DFT results

Formula	Space group	System	Theory	Remark	Volume per atom [Å^3/atom]	lab value
Pb2HfSnO6	P4/mmm	at 20 GPa	r2SCAN	-	12.6	-
TiV4Si3	I4/mcm	-	r2SCAN	-	13.2	-
Al1 In5 N6	P3m1	under biaxial strain of +0.75% in the (0001) plane	PBE	-	15.2	-
Pt5HgP	P4/mmm	+1.2% biaxial strain in the (001) plane	PBE	-	16.5	-
hexagonal Na3Sb	P63/mmc	-	PET-OMat-S (machine-learned potential)	-	29.9	volume 29.48 Å³/atom (diffraction)
C3 Ge2 Si5	P3m1	-	PET-MAD-S 1.6 (machine-learned potential)	-	13.5	-
Al1 As2 Ga3 P2	Pmm2	under uniaxial strain of +2% in the [001] direction	PBE	-	22.4	-
Al8 Co2 Fe1 Ni1	P4/mmm	pressure: 4 GPa	SCAN	-	14.2	-
B4 In1 Sb5	R3m	-	PET-OMAD-S (machine-learned potential)	-	20.6	-
TiSiO4	Cmmm	+0.5% biaxial strain in the (010) plane	rigid-ion Morse (force field)	-	9.4	-
Cs2 Pb1 Se3	C2/m	-	CHGNet 0.3.0 (machine-learned potential)	-	43.1	-
Al2SeS	P-6m2	-2.25% biaxial strain in the (0001) plane	PBE+D3(BJ)	-	22.2	-
Nb2 S8 Sn1 Zr1	P3m1	-	GFN1-xTB (tight binding)	doubtful: it relaxed to a cell whose proportions differ from the given one's by over 8%	17.7	-
BeZnSeTe	P3m1	+3% biaxial strain in the (0001) plane	PBEsol	-	23.3	-
C	Fmmm	-	LDA	-	8.6	volume 8.74 Å³/atom (diffraction)
Al2 In2 N3 P1	Pmm2	under biaxial strain of +1.5% in the (001) plane	r2SCAN	-	15.0	-
In3 N1 Sb2	Immm	pressure: 4.5 GPa	r²SCAN+D4	-	21.2	-
VMo2GeSi5	I4mm	-	PBE	-	13.7	-
TlCuSnN2	P-4m2	-	BLYP	-	20.5	-
rocksalt YN	-	under biaxial strain of -0.8% in the (001) plane	r2SCAN	-	14.5	unstrained YN (Fm-3m): volume 14.50 Å³/atom (diffraction)
rocksalt GeC	Fm-3m	-	GFN1-xTB (tight binding)	-	10.6	-
Mg2 Pb1 S5 Sn2	I4/mmm	under biaxial strain of -1% in the (001) plane	PBE	-	22.7	-
S2 W1	P63/mmc	under biaxial strain of -1.5% in the (0001) plane	GFN1-xTB (tight binding)	-	16.7	unstrained S2 W1 (P63/mmc): volume 17.68 Å³/atom (diffraction)
Al1 Au1 Ni2 Sb2	R3m	-	MACE-MPA-0 (machine-learned potential)	-	18.3	-